First-principles data

CdSiN₂ [P6̄m2], cell parameters taken from ZnSiN₂ by revTPSS → density of electronic states g(E) within roughly 0.2 eV on either side of the Fermi level 0.339 states/eV per atom, mean carrier speed at the Fermi energy 5.804 10⁵ m/s
CuZr [Cmcm], under biaxial strain of -1.5% in the (100) plane by optB86b-vdW → density of electronic states g(E) within roughly 0.2 eV on either side of the Fermi level 1.013 states/eV per atom, mean carrier speed at the Fermi energy 2.399 10⁵ m/s
Eu2GaAl3 [R-3m], -2.25% biaxial strain in the (0001) plane by r2SCAN (remark: doubtful) → density of electronic states g(E) within roughly 0.2 eV on either side of the Fermi level 1.040 states/eV per atom, spin polarization near E_F 63.49 %
MoTaS₄ [P6̄m2], pressure: 1 GPa by PBE+D3(BJ) → density of electronic states g(E) within roughly 0.2 eV on either side of the Fermi level 0.393 states/eV per atom
InGaNAs [P3m1] by PBEsol → density of electronic states g(E) within roughly 0.2 eV on either side of the Fermi level 0.108 states/eV per atom
1T-TiSe₂ [P3̄m1], under biaxial strain of +1.6% in the (0001) plane by r²SCAN+rVV10 → density of electronic states g(E) within roughly 0.2 eV on either side of the Fermi level 0.171 states/eV per atom, mean carrier speed at the Fermi energy 2.944 10⁵ m/s, ΔE vs. the undeformed cell 4.611 meV atom⁻¹, average in-plane stress (tensile positive) 2.075 GPa
simple cubic Si, pressure: 5 GPa by GFN1-xTB (tight binding) → density of electronic states g(E) within roughly 0.2 eV on either side of the Fermi level 0.605 states/eV per atom, mean carrier speed at the Fermi energy 8.255 10⁵ m/s
VSnSe₄ [P3̄m1], under biaxial strain of +0.75% in the (0001) plane by PBE+D3(BJ) → density of electronic states g(E) within roughly 0.2 eV on either side of the Fermi level 0.468 states/eV per atom, spin polarization near E_F 71.72 %, maximum spin magnetic moment on a single atom 1.315 μB, ΔE vs. the undeformed cell 0.931 meV atom⁻¹, average in-plane stress (tensile positive) 0.817 GPa
CrAs [Pnma] by PBE → density of electronic states g(E) within roughly 0.2 eV on either side of the Fermi level 0.476 states/eV per atom, spin polarization near E_F -6.34 %, maximum spin magnetic moment on a single atom 2.348 μB; vs measured: ordered moment 1.7 μB (orthorhombic MnP-type, powder, for Cr, neutron diffraction)
YHfC₄ [Pmmm], under biaxial strain of -1% in the (001) plane by revPBE → density of electronic states g(E) within roughly 0.2 eV on either side of the Fermi level 0.204 states/eV per atom
Li₃La [P4/mmm] by r2SCAN → density of electronic states g(E) within roughly 0.2 eV on either side of the Fermi level 1.469 states/eV per atom, mean carrier speed at the Fermi energy 1.740 10⁵ m/s, relative total energy (Fm3̄m phase taken as zero) 89.20 meV atom⁻¹
TiWO4 [I-4m2] by LDA → density of electronic states g(E) within roughly 0.2 eV on either side of the Fermi level 0.321 states/eV per atom